sulvanite Cu3NbS4 in P-43m was studied in DD-r2SCANH with spin-orbit coupling, where its theoretical band-gap energy equals 2.83 eV.

Mg4Sb2SnZn in R3m was studied in HSE06, where its theoretical band-gap energy equals 0.00 eV.

Within DD-RSH-CAM with spin-orbit coupling, Bi2Cl9Cs3 in P-3m1 is found to have a theoretical band-gap energy of 3.94 eV. As measured, Bi2Cl9Cs3 (Pnma) has an optical gap of 3.02 eV (UV-vis absorption).

Within r2SCANh, scheelite-type MoO4Sr in I41/a is found to have a theoretical band-gap energy of 5.08 eV.

Within HSEsol, lautite (AsCuS) is found to have a theoretical band-gap energy of 0.50 eV.

Within r²SCAN, Li3Mg2Ru10Si5 in I4/mmm is found to have a theoretical band-gap energy of 0.00 eV.

Within HSEsol, AgCuSc2S4 in P3m1 is found to have a theoretical band-gap energy of 2.09 eV.

Au5BrS2 in Imma was studied in HSE06, where its theoretical band-gap energy equals 1.81 eV.

cubic S2Ti was studied in HSE06, where its theoretical band-gap energy equals 0.18 eV. In the lab, S2Ti (1T, P-3m1) shows a band gap of 0.17 eV.

Within HSE06+D3, Lu3O10Tl5Y2 in C2/m is found to have a theoretical band-gap energy of 2.60 eV.

B12Nb in Fm-3m was studied in PBE, where its theoretical band-gap energy equals 0.00 eV.

BrH6PSi in R3 was studied in HSE06, where its theoretical band-gap energy equals 5.90 eV.

LiGaH4 in Cc was studied in r²SCAN, where its theoretical band-gap energy equals 5.80 eV.

ScIrS3 in Pnma was studied in DD-r2SCANH with spin-orbit coupling, where its theoretical band-gap energy equals 1.38 eV.

S3SiTl2 in P-1 was studied in HSE06, where its theoretical band-gap energy equals 2.82 eV. Experiment gives it a band gap of 2.6 eV.

MoSbCl8 in P2 was studied in r2SCAN+U+rVV10, where its theoretical band-gap energy equals 0.48 eV.

Within HSE06, O2Si in Fd-3m is found to have a theoretical band-gap energy of 7.17 eV. As measured, O2Si (amorphous, fused silica) has a band gap of 9.0 eV (298 K).

Within DD-r2SCANH with spin-orbit coupling, O3PRb in Cc is found to have a theoretical band-gap energy of 9.73 eV.

Lu3Ni2Tl4 in P-6 was studied in r²SCAN, where its theoretical band-gap energy equals 0.00 eV.

YNb3N4 in R-3m was studied in r²SCAN, where its theoretical band-gap energy equals 0.00 eV.

Cs3V2O3(O2)F5 in P-1 (start: HSE06) was studied in GW (G0W0 from HSE06), where its theoretical band-gap energy equals 5.92 eV.

Within r²SCAN, CrCs2Se2 in Immm is found to have a theoretical band-gap energy of 1.77 eV.

Within r²SCAN, As2CuMn2Na in Amm2 is found to have a theoretical band-gap energy of 0.25 eV.

AsCrLiO5 in Pc was studied in r2SCAN+U, where its theoretical band-gap energy equals 0.64 eV.